DFT results

r2SCAN0 predicts that EuIrGe3 (space group I4mm) has an average volume per atom of 19.6 Å³ per atom. r2SCAN+D4 predicts that Sm2Ti2O5S2 (space group I4/mmm) has an average volume per atom of 15.2 Å³ per atom. In experiments on it, the volume is 15.22 Å³/atom (diffraction). vdW-DF-cx predicts that KGaSnSe4 (space group I222) has an average volume per atom of 30.3 Å³ per atom. optB86b-vdW gives Cs2In2(Te4O10)(TeO3)2 (space group P-1) an average volume per atom of 17.9 Å³ per atom. As measured, Cs2In2(Te4O10)(TeO3)2 (P-1) has a volume of 17.95 Å³/atom (298 K, diffraction).